{"formula": "Au", "xc": "DFT-PBEsol", "electronic DOS in a window of about ±0.2 eV centered on the Fermi energy [states/eV per atom]": 0.284, "⟨vF⟩ [10⁵ m/s]": 13.36, "melting point [K]": 1064, "lab value": "melting point 1064 °C (polycrystal, interconnect wire)"}
{"formula": "AgMg", "sg": "R-3m", "xc": "r2SCAN+rVV10", "electronic DOS in a window of about ±0.2 eV centered on the Fermi energy [states/eV per atom]": 0.292, "⟨vF⟩ [10⁵ m/s]": 11.94}
{"formula": "ZrNbNi2", "sg": "Pm", "xc": "DFT-PBEsol", "electronic DOS in a window of about ±0.2 eV centered on the Fermi energy [states/eV per atom]": 1.084, "⟨vF⟩ [10⁵ m/s]": 1.898}
{"formula": "NiRuGeSi", "sg": "Pm", "xc": "DFT-r2SCAN", "remark": "doubtful", "electronic DOS in a window of about ±0.2 eV centered on the Fermi energy [states/eV per atom]": 0.206}
{"formula": "MnFePd3Ni3", "sg": "P-4m2", "case": "+1% uniaxial strain along [110], other dimensions held", "xc": "DFT (LDA)", "electronic DOS in a window of about ±0.2 eV centered on the Fermi energy [states/eV per atom]": 0.783, "electron spin polarization in an energy window around EF [%]": -45.83, "maximum spin magnetic moment on a single atom [μ_B]": 3.445}
{"formula": "MnInSrO4", "sg": "I4mm", "xc": "rSCAN", "remark": "not the ground state", "electronic DOS in a window of about ±0.2 eV centered on the Fermi energy [states/eV per atom]": 0.197, "electron spin polarization in an energy window around EF [%]": 73.30, "maximum spin magnetic moment on a single atom [μ_B]": 3.569}
{"formula": "TiPtSi", "sg": "F-43m", "xc": "WC", "remark": "doubtful", "electronic DOS in a window of about ±0.2 eV centered on the Fermi energy [states/eV per atom]": 0.943, "electron spin polarization in an energy window around EF [%]": 35.61}
{"formula": "Al5Ni4Co", "sg": "P4/mmm", "case": "uniaxially strained by -0.5% along [100]", "xc": "DFT-PBE", "electronic DOS in a window of about ±0.2 eV centered on the Fermi energy [states/eV per atom]": 0.476}
{"formula": "ordered Ta0.75Nb0.25Ru", "sg": "I4/mmm", "case": "under 4 GPa pressure", "xc": "DFT-PBE", "electronic DOS in a window of about ±0.2 eV centered on the Fermi energy [states/eV per atom]": 0.863}
{"formula": "1T-TiSe2", "sg": "P-3m1", "case": "-0.75% biaxial strain parallel to (0001)", "xc": "PBE+D2", "electronic DOS in a window of about ±0.2 eV centered on the Fermi energy [states/eV per atom]": 0.316, "⟨vF⟩ [10⁵ m/s]": 4.361}
{"formula": "TiCrWN3", "sg": "P3m1", "case": "at 6 GPa", "xc": "LAK", "electronic DOS in a window of about ±0.2 eV centered on the Fermi energy [states/eV per atom]": 0.352, "electron spin polarization in an energy window around EF [%]": -33.99, "maximum spin magnetic moment on a single atom [μ_B]": 2.464}
{"formula": "NiHfSi4", "sg": "R-3m", "xc": "DFT-PBEsol", "electronic DOS in a window of about ±0.2 eV centered on the Fermi energy [states/eV per atom]": 0.321}
{"formula": "VAlO2Se2", "sg": "Cmmm", "case": "lattice parameters set to AlTaO2Se2 values", "xc": "DFT-PBEsol", "electronic DOS in a window of about ±0.2 eV centered on the Fermi energy [states/eV per atom]": 0.689, "electron spin polarization in an energy window around EF [%]": 57.86, "maximum spin magnetic moment on a single atom [μ_B]": 1.161}
{"formula": "FeCoPtNi", "sg": "Pmmm", "case": "-0.8% uniaxial strain along [001]", "xc": "DFT-PBEsol", "electronic DOS in a window of about ±0.2 eV centered on the Fermi energy [states/eV per atom]": 0.731, "electron spin polarization in an energy window around EF [%]": -47.60, "maximum spin magnetic moment on a single atom [μ_B]": 2.882, "ΔE vs. the undeformed cell [meV per atom]": 0.668}
{"formula": "BPTe4", "sg": "I222", "xc": "r2SCAN+D3(BJ)", "electronic DOS in a window of about ±0.2 eV centered on the Fermi energy [states/eV per atom]": 0.233}
{"formula": "L10 ZnPd", "sg": "P4/mmm", "case": "uniaxial ε_[001] = +1.6%, ε⊥ = 0", "xc": "DFT-PBEsol", "electronic DOS in a window of about ±0.2 eV centered on the Fermi energy [states/eV per atom]": 0.212, "⟨vF⟩ [10⁵ m/s]": 11.48, "ΔE vs. the undeformed cell [meV per atom]": 1.556, "σ (uniaxial, tension positive) [GPa]": 3.042}
{"formula": "Cr2CN", "sg": "P4/mmm", "case": "at 8 GPa", "xc": "DFT-r2SCAN", "electronic DOS in a window of about ±0.2 eV centered on the Fermi energy [states/eV per atom]": 0.524, "⟨vF⟩ [10⁵ m/s]": 2.847, "electron spin polarization in an energy window around EF [%]": 57.82, "maximum spin magnetic moment on a single atom [μ_B]": 2.481}
{"formula": "rhombohedral NiLaO3", "xc": "DFT-PBEsol", "electronic DOS in a window of about ±0.2 eV centered on the Fermi energy [states/eV per atom]": 0.375}
{"formula": "GeHg2SnO5", "sg": "P3m1", "xc": "r2SCAN+D3(BJ)", "electronic DOS in a window of about ±0.2 eV centered on the Fermi energy [states/eV per atom]": 0.158}
{"formula": "Ti2V2Si3Pd", "sg": "Pm", "case": "uniaxially strained by +2% along [001]", "xc": "TPSS", "electronic DOS in a window of about ±0.2 eV centered on the Fermi energy [states/eV per atom]": 0.710}
{"formula": "ordered Ga0.5Al0.25In0.25As0.75Sb0.25", "sg": "Pmm2", "case": "-4.5% (010) biaxial strain, out-of-plane dimension fixed", "xc": "DFT-PBEsol", "electronic DOS in a window of about ±0.2 eV centered on the Fermi energy [states/eV per atom]": 0.045, "average in-plane stress (tensile positive) [GPa]": -7.735}
{"formula": "Ru2Ta", "sg": "Fd-3m", "xc": "DFT-PBEsol", "electronic DOS in a window of about ±0.2 eV centered on the Fermi energy [states/eV per atom]": 1.221}
{"formula": "L12 TiZn3", "sg": "Pm-3m", "xc": "DFT-PBEsol", "electronic DOS in a window of about ±0.2 eV centered on the Fermi energy [states/eV per atom]": 0.763, "⟨vF⟩ [10⁵ m/s]": 3.673}
{"formula": "C11b CuHf2", "xc": "DFT-PBEsol", "electronic DOS in a window of about ±0.2 eV centered on the Fermi energy [states/eV per atom]": 0.494, "⟨vF⟩ [10⁵ m/s]": 3.925}
{"formula": "L21 InMnNi2", "xc": "DFT-r2SCAN", "electronic DOS in a window of about ±0.2 eV centered on the Fermi energy [states/eV per atom]": 0.722, "⟨vF⟩ [10⁵ m/s]": 4.303, "electron spin polarization in an energy window around EF [%]": -52.06, "maximum spin magnetic moment on a single atom [μ_B]": 3.812, "lab value": "ordered moment 3.7 μB (for Mn, 15 K, XMCD)"}
{"formula": "ordered In0.75Ga0.25Sb", "sg": "P3m1", "case": "+4.5% biaxial strain parallel to (0001)", "xc": "RPBE+D3", "remark": "doubtful", "electronic DOS in a window of about ±0.2 eV centered on the Fermi energy [states/eV per atom]": 0.057}
{"formula": "Hf2VSe6", "case": "sheet", "xc": "WC", "electronic DOS in a window of about ±0.2 eV centered on the Fermi energy [states/eV per atom]": 0.535, "electron spin polarization in an energy window around EF [%]": 84.01, "maximum spin magnetic moment on a single atom [μ_B]": 1.208}
{"formula": "Al4AgNi2Rh", "sg": "P4/mmm", "xc": "revTPSS", "electronic DOS in a window of about ±0.2 eV centered on the Fermi energy [states/eV per atom]": 0.428}
{"formula": "VCrS4", "sg": "P-6m2", "case": "shear strain of +2.25% between the [11-20] and [0001] directions", "xc": "vdW-DF-C09", "electronic DOS in a window of about ±0.2 eV centered on the Fermi energy [states/eV per atom]": 0.448, "electron spin polarization in an energy window around EF [%]": -13.88, "maximum spin magnetic moment on a single atom [μ_B]": 0.381, "ΔE vs. the undeformed cell [meV per atom]": 0.490, "shearing stress [GPa]": 0.430}
{"formula": "Sn2CuAu", "sg": "Pmma", "case": "shear strain of +3% between the [100] and [001] directions", "xc": "DFT-PBE", "electronic DOS in a window of about ±0.2 eV centered on the Fermi energy [states/eV per atom]": 0.351}
{"formula": "BiTaK2O6", "sg": "P4/mmm", "case": "lattice parameters set to K2TaNbO6 values", "xc": "DFT-r2SCAN", "electronic DOS in a window of about ±0.2 eV centered on the Fermi energy [states/eV per atom]": 0.069}
{"formula": "ordered TiVSi1.5Ge0.5", "sg": "Pm", "xc": "DFT-PBEsol", "electronic DOS in a window of about ±0.2 eV centered on the Fermi energy [states/eV per atom]": 0.718}